Calculated properties

| Crystal | Symmetry | System | Functional | Remark | Volume [Å³/atom] | observed |
|---|---|---|---|---|---|---|
| TaNb2VO10 | Pm | - | GGA-PBEsol | - | 13.4 | - |
| TaW₃O₈ | Pmmm | -0.75% biaxial strain parallel to (100) | GGA-PBE | - | 11.3 | - |
| Cd₅HgS₃Se₃ | Cm | +1% biaxial strain parallel to (001) | MACE-MPA-0 (machine-learned potential) | - | 28.6 | - |
| 2H-CuGaO2 | P63/mmc | -1% biaxial strain in the (0001) plane | PET-MAD-S 1.6 (machine-learned potential) | - | 10.7 | unstrained CuGaO2 (R-3m): volume = 11.32 Å³/atom (diffraction) |
| Ru2NiSi6 | Immm | - | GGA-PBE | - | 14.4 | - |
| CsPd2F5 | Imma | - | GGA-PBE | - | 18.4 | volume = 17.03 Å³/atom (diffraction) |
| ordered Mg₀.₂Cd₀.₂Zn₀.₆Te | R3m | - | PET-OMat-S (machine-learned potential) | - | 31.9 | - |
| ScYAl₂O₆ | P4/mmm | - | GGA-PBEsol | - | 9.7 | - |
| La₄PdNiO₈ | C2/m | - | GGA-PBE | not the ground state | 15.1 | - |
| Ti₂Ni | Fd3̄m | uniaxially strained by +1.2% along [001] | PET-MAD-S 1.6 (machine-learned potential) | - | 14.8 | unstrained Ti2Ni (Fd-3m): volume = 15.11 Å³/atom (diffraction) |
| Pb₃Ta₂O₈ | C2 | - | GGA-PBEsol | - | 14.9 | - |
| In₂CTe | R3m | +1% biaxial strain parallel to (0001) | PET-MAD-S 1.6 (machine-learned potential) | - | 25.2 | - |